We ran DFT-PBEsol on neutral germanium on the carbon site in Si4Ge3C in P-43m, No. 215 (64-atom host supercell) and found that its mean outward shift of the defect site's first shell of neighbours is 0.393 Å and its largest shift of a host atom is 0.393 Å.

When rhombohedral bismuth is calculated with DFT-PBEsol, the volume is 34.3 Å³ per atom. In experiments on it, the volume is 35.07 Å³/atom (78 K, diffraction).

When ZrNb3B8 in P6/mmm, No. 191 is calculated with DFT-PBE, the volume is 9.5 Å³ per atom.

We ran DFT-PBE on chalcopyrite In0.5Ga0.5P (remark: doubtful: it includes the strain energy of another functional's geometry) and found that its formation energy is -0.31 eV per atom.

We ran SevenNet-l3i5 (machine-learned potential) on a (0001) slab of WSiGe in P3212, No. 153 (8.9 Å thick film) and found that its surface energy is 1.24 J/m².

We ran DFT-PBEsol on the (001) surface of wilkmanite (Ni3Se4) in C2/m (10.5 Å film) and found that its theoretical band gap is 0.00 eV. Experimentally, bulk Ni3Se4 (C2/m) has a band gap of 0 eV (metallic, no gap).

We ran DFT-PBEsol on a manganese atom occupying a silicon lattice site (site 2 of 2) in ordered Ge0.75Si0.25 in P3m1, No. 156 (1/8 substitution) (remark: doubtful) and found that its substitution energy is 1.80 eV.

We ran DFT-r2SCAN on a neutral vacant platinum site (next to 6 Ga and 6 Pt) in Pt5Ga3 in Cmmm, No. 65 (32-atom host supercell) and found that its mean outward shift of the defect site's first shell of neighbours is -0.058 Å and its largest shift of a host atom is 0.159 Å.

When the (10-10) surface of Zn6As3BrCl2 in P31m (12.3 Å film) is calculated with DFT-PBEsol, the electron affinity is 4.24 eV.

We ran rev-vdW-DF2 on a (100) slab of tetragonal strontium disilicide (8.8 Å thick film) and found that its work function is 3.40 eV.

We ran DFT-r2SCAN on a (110) slab of AuLiGa in F-43m, No. 216 (10.6 Å thick film) and found that its density of states within about 0.2 eV of the Fermi level is 0.415 states/eV per atom.

When the (010) surface of YScN2 in C2/m (5.0 Å film) is calculated with DFT-PBEsol, the mean distance to the nearest neighbour is 2.152 Å, the distance between the film's outermost nuclei is 3.268 Å and the shortest distance between two atoms is 2.024 Å.

When an isolated sheet of SnSSe in P2/m, No. 10 (2-layer stack) is calculated with r2SCAN+D3(BJ), the electron affinity is 5.33 eV.

When a carbon atom occupying a nitrogen lattice site in lithium nitride hydride in C2/c, No. 15 (1/4 substitution) is calculated with DFT-PBEsol, the net spin moment of the cell is 1 μB and the largest spin moment on one atom is 0.455 μB.

When platinum ditelluride in P-3m1, No. 164 is calculated with DFT-PBE, the volume is 25.9 Å³ per atom. When it is measured, the volume is 24.43 Å³/atom (diffraction).

We ran DFT (LDA) on a (001) slab of ordered Sc0.5In0.5N in I41/amd, No. 141 (4.5 Å thick film) (remark: doubtful: it includes the strain energy of another functional's geometry) and found that its surface energy is 1.25 J/m².

We ran PW91 on a (110) slab of chalcopyrite copper gallium diselenide in I-42d, No. 122 (4.0 Å thick film) and found that its theoretical band gap is 1.98 eV. Experimentally, bulk CuGaSe2 (chalcopyrite, I-42d) has a band gap of 1.7 eV.

When SnSi3CGe3 in Cm is calculated with PET-MAD-S 1.6 (machine-learned potential), the volume is 19.6 Å³ per atom.

We ran DFT-PBE on the (001) surface of beta-FeB in Pnma (4.0 Å film) and found that its magnetic moment is 1.00 μB per atom.

We ran DFT-PBE on MnAu2 in I4/mmm, No. 139 and found that its density of states within about 0.2 eV of the Fermi level is 0.313 states/eV per atom, its mean Fermi velocity is 8.067 10⁵ m/s, its spin polarisation near the Fermi level is -2.32 % and its largest spin moment on one atom is 3.783 μB. Measurements on MnAu2 (I4/mmm) find an ordered moment of 3 μB (CaC2 type, for Mn).

When an arsenic atom occupying a selenium lattice site (next to 3 Ta) in TaMoSe4 in P-6m2, No. 187 (1/16 substitution) is calculated with PBE+D3(BJ), the substitution energy is 1.66 eV.

We ran WC on K in Im-3m and found that its density of states within about 0.2 eV of the Fermi level is 0.757 states/eV per atom and its mean Fermi velocity is 8.329 10⁵ m/s.

When ordered Ge0.4Si0.6 in Cm, No. 8 is calculated with DFT-PBEsol, the formation energy is 0.01 eV per atom.

We ran DFT-r2SCAN on a neutral vacant selenium site in SnCdSeTe in R3m, No. 160 (28-atom host supercell) and found that its mean outward shift of the defect site's first shell of neighbours is -0.157 Å and its largest shift of a host atom is 0.567 Å.